According to DFT-r2SCAN, Ba7Al(BO3)6 in R-3 has an average vibrational frequency of the barium atoms of 93 1/cm, an average vibrational frequency of the aluminum atoms of 343 1/cm, an average vibrational frequency of the boron atoms of 855 1/cm and an average vibrational frequency of the oxygen atoms of 436 1/cm. According to DFT-r2SCAN, Ti₂CN in #123 has an average vibrational frequency of the titanium atoms of 281 1/cm, an average vibrational frequency of the carbon atoms of 608 1/cm and an average vibrational frequency of the nitrogen atoms of 524 1/cm. At the r2SCAN+rVV10 level, KYGeS₄ in #4 shows an average vibrational frequency of the potassium atoms of 99 1/cm, an average vibrational frequency of the yttrium atoms of 138 1/cm, an average vibrational frequency of the germanium atoms of 217 1/cm and an average vibrational frequency of the sulfur atoms of 236 1/cm. According to r2SCAN+U, AlMoO₄ in #65 has an average vibrational frequency of the aluminum atoms of 384 1/cm, an average vibrational frequency of the molybdenum atoms of 242 1/cm and an average vibrational frequency of the oxygen atoms of 486 1/cm. At the r2SCAN+rVV10 level, ZnGeF₄ in #15 shows an average vibrational frequency of the zinc atoms of 181 1/cm, an average vibrational frequency of the germanium atoms of 165 1/cm and an average vibrational frequency of the fluorine atoms of 260 1/cm. According to DFT-r2SCAN, CrO(SeO4) in P-1 has an average vibrational frequency of the chromium atoms of 314 1/cm, an average vibrational frequency of the selenium atoms of 338 1/cm and an average vibrational frequency of the oxygen atoms of 451 1/cm. At the DFT-r2SCAN level, marcasite CrSb₂ shows an average phonon frequency of 147 1/cm, a θD (from mean phonon frequency) of 281 K, a largest gap in the phonon spectrum of 13 1/cm, a zero-point vibrational energy (ZPVE) of 27.3 meV atom⁻¹ and a heat capacity per unit mass at constant volume and 298 K of 0.241 J/g·K. As measured, it has a Debye temperature of 291.1 K (single crystal, calorimetric, T^3 fit of low-temperature heat capacity). According to DFT-r2SCAN, MoP2 in Cmc21 has an average vibrational frequency of the molybdenum atoms of 233 1/cm and an average vibrational frequency of the phosphorus atoms of 337 1/cm. According to DFT-r2SCAN, TbS in #225 has an average vibrational frequency of the terbium atoms of 96 1/cm and an average vibrational frequency of the sulfur atoms of 271 1/cm. According to DFT-r2SCAN, CaZnTi₂O₆ in #15 has an average vibrational frequency of the calcium atoms of 200 1/cm, an average vibrational frequency of the zinc atoms of 181 1/cm, an average vibrational frequency of the titanium atoms of 362 1/cm and an average vibrational frequency of the oxygen atoms of 429 1/cm. At the r2SCAN+rVV10 level, KPt₂Se₃ in #166 shows an average vibrational frequency of the potassium atoms of 102 1/cm, an average vibrational frequency of the platinum atoms of 126 1/cm and an average vibrational frequency of the selenium atoms of 177 1/cm. At the DFT-r2SCAN level, Ag₂Cr₂TiS₆ in #162 shows an average vibrational frequency of the silver atoms of 59 1/cm, an average vibrational frequency of the chromium atoms of 217 1/cm, an average vibrational frequency of the titanium atoms of 171 1/cm and an average vibrational frequency of the sulfur atoms of 249 1/cm. At the DFT-r2SCAN level, BaSrGe in #62 shows an average vibrational frequency of the barium atoms of 64 1/cm, an average vibrational frequency of the strontium atoms of 102 1/cm and an average vibrational frequency of the germanium atoms of 106 1/cm. At the r2SCAN+rVV10 level, C₈H₄N₂O₂ in #14 shows an average vibrational frequency of the carbon atoms of 895 1/cm, an average vibrational frequency of the hydrogen atoms of 1648 1/cm, an average vibrational frequency of the oxygen atoms of 599 1/cm and an average vibrational frequency of the nitrogen atoms of 704 1/cm. According to DFT-r2SCAN, BaSrZnN₂ in #107 has an average vibrational frequency of the barium atoms of 103 1/cm, an average vibrational frequency of the strontium atoms of 111 1/cm, an average vibrational frequency of the zinc atoms of 182 1/cm and an average vibrational frequency of the nitrogen atoms of 361 1/cm. According to DFT-r2SCAN, Ca₂Cu₂ZrS₅ in #12 has an average phonon frequency of 189 1/cm, a θD (from mean phonon frequency) of 363 K, a largest gap in the phonon spectrum of 0 1/cm, a zero-point vibrational energy (ZPVE) of 35.2 meV atom⁻¹ and a heat capacity per unit mass at constant volume and 298 K of 0.502 J/g·K.